Crystal, Symmetry, Case, Functional, Remark, Result, lab value
Be2BaN2, "I4/mcm, tetragonal", -, HSE06, -, a-axis length 5.632 Å; lattice constant c 8.390 Å; mass density 4.576 g/cm^3; mean distance to the closest neighbouring atom 1.902 Å; minimum atomic pair distance r_min 1.636 Å, "a = 5.665, c = 8.394 Å (powder, Rietveld refinement)"
Ti2WZr2C5, "R-3m, rhombohedral", -, HSE06, -, density of states N(E) averaged over approximately E_F ± 0.4 eV 0.171 states/eV per atom, -
(010)-oriented CdCu2GeSSe3 surface, "Cm, monoclinic", t_film = 12.0 Å, HSE06, -, mean distance to the closest neighbouring atom 2.329 Å; slab thickness between the outermost nuclei 12.34 Å; minimum atomic pair distance r_min 2.151 Å, -
barium yttrium oxide, "Cmcm, orthorhombic", "V_O (q = 0) defect (next to 3 Y), 28-atom simulation cell, with respect to the elemental phases", r²SCAN+D3(BJ), -, E_f 7.25 eV, -
HfAg2RbCsSe4, "P2, monoclinic", "Ta_Hf defect, substitution level 1/4", MS0, doubtful: it includes the strain energy of another functional's geometry, substitution energy E_sub 2.96 eV, -
PtTe2, P-3m1, "Ru substituting for Pt, 1 in 9", PET-OMAD-S (machine-learned potential), -, substitution energy E_sub 0.69 eV, -
Mo2WGe3Si3, "Cm, monoclinic", -, MS-PBEl, -, density of states N(E) averaged over approximately E_F ± 0.4 eV 0.157 states/eV per atom, -
PtCo2Fe, "P4/mmm, tetragonal", "Zn_Fe defect, 12.5% Zn-doped", PBEsol, -, a-axis length 3.631 Å; lattice constant c 3.634 Å; average distance from the dopant site to its 12 nearest neighbors 2.600 Å; change in average atomic volume 0.237 %, -
Cu2GeS3, Fdd2, "Se substituting for S (site 1 of 3), 1 in 12", HSE06, -, theoretical largest E_g near the Fermi energy 0.986 eV; theoretical occupied-unoccupied gap 0.986 eV, undoped Cu2GeS3 (Cc): band gap = 1.59 eV (exciton photoluminescence)
silver gallium telluride, "I-42d, tetragonal", "In_Ga defect, substitution level 1/8", HSE06, -, substitution energy E_sub -0.01 eV, -
AlGa2Au3, -, "(001) thin film, film thickness ca. 10 Å, Miller indices {001} referred to the underlying tetragonal lattice", r²SCAN-L, -, vacuum work function 4.04 eV, -
Rh2Pt2Ca3Ge4, "Immm, orthorhombic", "V_Ge (q = 0) defect (3-fold site), periodic cell with 33 atoms", HSE06, -, density of states N(E) averaged over approximately E_F ± 0.4 eV 0.311 states/eV per atom, -
AlGaInP3, "P21, monoclinic", -, r²SCAN, -, theoretical largest E_g near the Fermi energy 1.824 eV; theoretical occupied-unoccupied gap 1.824 eV, -
Ba7Sb4O, "C2/m, monoclinic", "V_Sb (q = 0) defect (8-fold site), 36-atom simulation cell, with respect to the elemental phases", r²SCAN, -, E_f 4.03 eV, -
Sn2Ru2Mg, "P4/mbm, tetragonal", "V_Ru (q = 0) defect, 30-atom simulation cell, with respect to the elemental phases", PET-OMAD-S (machine-learned potential), -, E_f 0.32 eV, -
SnIrSe4, "C2/m, monoclinic", "nanosheet, 1L", r²SCAN+D3(BJ), -, cleaving energy 0.47 J m-2, -